Simulation summary

RuRh3Co2 in C2/m, +2.4% biaxial strain in the (001) plane; DFT-PBEsol; magnetization M: 0.53 μB/atom
La2NiMnS6 in Fm-3m; DFT (LDA); magnetization M: 0.34 μB/atom
HfVN2 in P4/mmm, in the HfNbN2 lattice; DFT-r2SCAN; magnetization M: 0.57 μB/atom
CdNiO2 in Fd-3m; DFT-r2SCAN; magnetization M: 0.50 μB/atom
YFe3 in R-3m, +1.5% uniaxial strain along [0001], other dimensions held; DFT-r2SCAN; magnetization M: 1.64 μB/atom; vs observed: unstrained YFe3 (R-3m): saturation moment per atom 1.31 μB
Ca2RuNbO6 in P4/mmm; PW91; magnetization M: 0.12 μB/atom
FeIrPd2 in Fm-3m; rSCAN; magnetization M: 0.96 μB/atom
PbFeF4 in I4/mcm; DFT-r2SCAN; magnetization M: 0.67 μB/atom
AgPtCrF6 in P31c; PBE+U; magnetization M: 0.00 μB/atom
Fe2Pd3 in I4/mmm, in the Fe2Co3 lattice; DFT-PBE; magnetization M: 1.34 μB/atom
CrMnO4 in P21/m, +1.6% uniaxial strain along [001], other dimensions held; DFT-PBEsol; magnetization M: 0.83 μB/atom; vs observed: unstrained Mn0.5Cr0.5O2 (alloy, orthorhombically distorted rutile, CaCl2 type, Pnnm): saturation moment per atom 0.107 μB
MnRhCd2 in Fm-3m; TPSS; magnetization M: 1.01 μB/atom
BaMn2P2 in P-3m1; DFT-PBEsol; magnetization M: 0.72 μB/atom
Li2MnV3O8 in R3m; LAK; magnetization M: 0.57 μB/atom
Fe2CoCu in P2/m, (001) in-plane biaxial strain of +3.6%, no out-of-plane cell relaxation; DFT (LDA); magnetization M: 1.73 μB/atom
RhCo in R-3m; DFT-PBEsol; magnetization M: 1.22 μB/atom
nickel(II) chromite in Imma; DFT-PBE; magnetization M: 0.28 μB/atom; vs observed: NiCr2O4 (spinel, Fd-3m): saturation moment per atom 0.0471 μB (4 K)
Fe5Co6Pt2Ni in P4mm; DFT-PBEsol; magnetization M: 1.79 μB/atom
LiVNBr in P-6m2; PBE+D3(BJ); magnetization M: 0.10 μB/atom
B2 FeCo; DFT-PBE; magnetization M: 2.26 μB/atom; vs observed: saturation moment per atom 2.4 μB (nearly complete atomic order)
MnNi3F8 in P2/m, -1.6% biaxial strain parallel to (001); DFT-PBEsol; magnetization M: 0.25 μB/atom
PtNiCu2 in Cm; DFT-r2SCAN (remark: doubtful); magnetization M: 0.16 μB/atom
Mn5Co4Pt in P4/mmm; DFT-PBEsol; magnetization M: 2.09 μB/atom
Mn3Fe3GaBi in P-6m2, uniaxial strain ε = -1% along [0001]; AM05; magnetization M: 1.50 μB/atom